Computed values

At the optB88-vdW level, VTaC2 (P-6m2) (under uniaxial strain of +2% in the [0001] direction) (remark: doubtful) shows a mean Fermi velocity ⟨vF⟩ of 3.218 10⁵ m/s.
According to DFT-PBE, La2PtAlGe2 (Imm2) has an average DOS within approximately ±0.2 eV of the Fermi level of 0.637 states/eV per atom.
At the PW91 level, TaW (Cmmm) shows an E_form of -0.06 eV/atom.
At the PW91 level, Zn3MgO4 (P3m1) (remark: doubtful: it includes the strain energy of another functional's geometry) shows an E_form of -1.84 eV/atom.
At the PET-OMat-S (machine-learned potential) level, Ni2CoFe2 (I4mm) shows a volume per atom of 11.1 A^3/atom.
At the DFT-PBEsol level, HfZrMo2Si2 (Pmc21) (+1.6% biaxial strain in the (001) plane, other dimensions held) shows an average DOS within approximately ±0.4 eV of the Fermi level of 0.483 states/eV per atom, a ΔE vs. the undeformed cell of 10.95 meV per atom and an average in-plane stress (σxx + σyy)/2 (tensile > 0) of 6.644 GPa.
At the DFT-PBEsol level, SnBa (Cmcm) shows a mass density of 5.537 g/cm3, an average nearest-neighbor distance ⟨dNN⟩ of 3.277 Å, a unit cell dimension a of 5.267 Å, a b lattice parameter of 12.56 Å, a cell length c of 4.642 Å and an average nearest-neighbor distance at the 2-coordinate Sn site of 2.953 Å. When it is measured, a = 5.31, b = 12.485, c = 4.65 Å (on the paper's own axes).
At the DFT-PBEsol level, ZrPdSe4 (P2/m) shows an average DOS within approximately ±0.2 eV of the Fermi level of 0.343 states/eV per atom.
At the MACE-MPA-0 (machine-learned potential) level, cubic SrZrO3 (Pm-3m) shows a min. optical phonon freq. at Γ (imag. as negative) of -81.69 1/cm.
According to DFT-r2SCAN, xenotime YPO4 has a mass density of 4.266 g/cm3, an average nearest-neighbor distance ⟨dNN⟩ of 1.667 Å, a unit cell dimension a of 6.891 Å, a cell length c of 6.029 Å and an average nearest-neighbor distance at the 4-coordinate P site of 1.538 Å. As measured, it has a density of 4.31 g/cm³ and a = 6.895, c = 6.028 Å (xenotime).
At the DFT-r2SCAN level, ZrTiPb2O6 (P4/mmm) shows an E_form of -2.63 eV/atom.
At the PBE0@PBE level, a 2D slab of GaSe shows an ionization potential (IP) of 6.68 eV.